First-principles data

| Crystal | Symmetry | System | Theory | Remark | Result | measured |
|---|---|---|---|---|---|---|
| KTlHfF6 | P312 | - | HSE06 | - | computed minimum vertical band gap 6.215 eV | - |
| Fr2MgZnI6 | P-3m1 | - | r2SCAN | - | harmonic mean of the directional hole effective masses 1.047 m_0; highest Γ-point phonon frequency of the simulation cell 225.9 1/cm; alloy formation enthalpy from the P63/mmc parent compounds FrMgI3 and FrZnI3 -0.037 meV/atom | - |
| Ir4Bi4TeSe3 | R3 | - | PET-OMAD-S (machine-learned potential) | - | C44 76.21 GPa; ν_VRH 0.264; vL (polycrystal) 4.143 km/s; transverse wave speed cT in a polycrystalline solid 2.345 km/s; elastic-constant Debye temperature TD 279.4 K | - |
| Hg2STe | R3m | - | r2SCAN | without LO-TO splitting | highest optical phonon frequency at Γ 262 1/cm | - |
| Al5P2AsSb2 | R3m | - | PET-MAD-S 1.6 (machine-learned potential) | - | volume 24.4 Å3/atom | - |
| PbMgSnTe3 | Imm2 | - | HSEsol | - | volume 30.2 Å3/atom | - |
| NbRuIrCo | Pmmm | - | HISS | - | computed band gap Eg 0.00 eV | - |
| ScAlPAs | Cc | - | PBEsol | - | electron band mass 2.04 m_0 | - |
| Ge2N2O | Cmc21 | - | HSE06 | - | computed band gap Eg 4.45 eV | - |
| GaAlAsSb | P3m1 | - | PET-OMat-S (machine-learned potential) | - | Hill-averaged shear modulus GH 31.83 GPa; Young's modulus (Voigt–Reuss–Hill average) 79.80 GPa; C11 101.5 GPa; C12 36.57 GPa; C13 24.07 GPa; C33 113.2 GPa | - |
| Zn2Si2P2SbAs | C2 | - | LDA | doubtful | electron band mass 0.23 m_0 | - |
| zinc-blende HgS | - | [001] axis strained uniaxially by +0.5% | r2SCAN | without LO-TO splitting | highest optical phonon frequency at Γ 160 1/cm | HgS (F-43m): highest zone-centre phonon = 177 cm⁻¹ (film, optical spectra) |